Simulation summary

BiSbSeTe₂ in #160 / PBE+D3(BJ) / volume: 31 Å³ per atom
GeHfO₄ in #11 / PBEsol / volume: 18 Å³ per atom [observed: GeHfO4 (I41/a): volume 10.34 Å³/atom (diffraction)]
Cd₃SeTe₂ in #119 / bond-order (force field) / volume: 32 Å³ per atom
BaTe₂S in #113 / r²SCAN / volume: 34 Å³ per atom
In₄PAs₂Sb in #25 / PBE / volume: 30 Å³ per atom
HfAl₂Ru₃ in #164 / PBEsol / volume: 14 Å³ per atom
Sc₂O₃ in #12 / rigid-ion Morse (force field) / volume: 12 Å³ per atom [observed: Sc2O3 (Ia-3): volume 11.92 Å³/atom (diffraction)]
Al₃InGa₂P₂Sb₄ in #5 / PBEsol / volume: 27 Å³ per atom
La₂Sb in #139 / PET-MAD-S 1.6 (machine-learned potential) / volume: 33 Å³ per atom [observed: volume 32.32 Å³/atom (diffraction)]
ScAlGa₂O₆ in #146 / MACE-MPA-0 (machine-learned potential) / volume: 10 Å³ per atom
MgZnO₂ in #123 / r²SCAN / volume: 10 Å³ per atom
ZB InP / AM05 / volume: 26 Å³ per atom [observed: volume 25.27 Å³/atom (diffraction)]
Cd₄P₆ICl in #5 / revPBE / volume: 25 Å³ per atom
Mg₂Sc₂InGaC₄ in #121 / PBE / volume: 16 Å³ per atom
Fe₂CoPt₃Ni₂ in #160 / PBE / volume: 13 Å³ per atom
wurtzite AlN in #186 / PBE / volume: 11 Å³ per atom [observed: volume 10.43 Å³/atom (diffraction)]
TiTa₂NbC₄ in #2 / PBEsol / volume: 11 Å³ per atom
NaAlSi in P4/nmm / PET-MAD-S 1.6 (machine-learned potential) / volume: 21 Å³ per atom [observed: volume 21.03 Å³/atom (diffraction)]
Mn3Fe3Sb2P in P-6 / PBEsol (remark: doubtful: it relaxed to a cell whose proportions differ from the given one's by over 8%) / volume: 14 Å³ per atom
TaW₂ZrSe₆S₂ in #6 / GFN1-xTB (tight binding) (remark: doubtful: it relaxed to a cell whose proportions differ from the given one's by over 8%) / volume: 19 Å³ per atom
Zr₆FeTeS in #174 / LAK / volume: 21 Å³ per atom
Cs₅Sr₂Bi₂Sb in #107 / PBE / volume: 52 Å³ per atom
α-Al / revPBE / volume: 17 Å³ per atom [observed: volume 16.60 Å³/atom (diffraction)]
Y₃In₃Ga₂N₈ in #8 / r²SCAN / volume: 13 Å³ per atom